Task: estimate the r2SCANh result for NaScSTe (R3m) (R3m order with 50% unlike pairs).
Answer: calculated band gap 1.36 eV

Task: estimate the LAK result for selenium (Pbam) (at 1 GPa).
Answer: calculated band gap 0.00 eV
Experiment gives Se (trigonal) at ambient pressure a band gap of 1.8 eV (300 K, direct).

Q: What does HSEsol give for rutile (titanium dioxide) (+1% uniaxial strain along [100])?
A: The calculated band gap is 3.29 eV.
In the lab, unstrained TiO2 (rutile, P42/mnm) shows a band gap of 3.0 eV (direct).

Q: What does HSE give for Y2MoN2O2 (P-6m2) (at 2.5 GPa)?
A: The calculated band gap is 0.00 eV.

Q: What does HSEsol give for Sn2S3Se (Cm) (P3m1 order)?
A: The calculated band gap is 1.47 eV.

Task: estimate the GW (G₀W₀@PBE) result for ordered Sn0.5Si0.5O2 (Cmmm) (-3% biaxial strain in the (001) plane, other dimensions held).
Answer: calculated band gap 5.14 eV

Task: estimate the HSE06@PBE result for CsRbLu2Se4 (P-1) (P-1 order).
Answer: calculated band gap 2.83 eV

Task: estimate the PBE0@PBE result for 10H-zinc sulfide (P6_3mc) (-0.5% uniaxial strain along [11-20]).
Answer: calculated band gap 4.08 eV
As measured, unstrained ZnS (phase not stated) has a band gap of 3.68 eV (300 K, direct).

Q: What does LDA give for spinel cadmium indate?
A: The calculated band gap is 0.76 eV.

Q: What does HSE give for spinel tin nitride?
A: The calculated band gap is 1.58 eV.
When it is measured, the band gap is 1.6 eV (powder, soft X-ray absorption and emission spectroscopy).

Q: What does HSE06@PBE give for hexagonal sodium antimonide?
A: The calculated band gap is 1.03 eV.
Experimentally, it has a band gap of 1.1 eV (hexagonal, n-type photocathode).

Task: estimate the HSE06@PBE result for ordered In0.75Ga0.25Te0.5Se0.5 (P3m1) (-1.6% biaxial strain in the (0001) plane) (remark: doubtful: the step to a band edge, which was taken from another method's bands, may not hold here).
Answer: calculated band gap 0.24 eV

Task: estimate the HSE result for Sr2TiRuO6 (P4/mmm) (at 4.5 GPa).
Answer: calculated band gap 0.00 eV

Task: estimate the GGA-PBE result for ordered Rb3P0.5As0.5 (P-6m2) (on the lattice of K6PAs).
Answer: calculated band gap 0.00 eV

Q: What does LAK give for strontium manganese arsenide (SrMn2As2) (P-3m1)?
A: The calculated band gap is 0.18 eV.

Q: What does PBE0@PBE give for cadmium sulfide (P6_3mc) (at 4.5 GPa)?
A: The calculated band gap is 2.80 eV.
Measurements on CdS (phase not stated) at ambient pressure find a band gap of 2.4 eV (bulk crystal).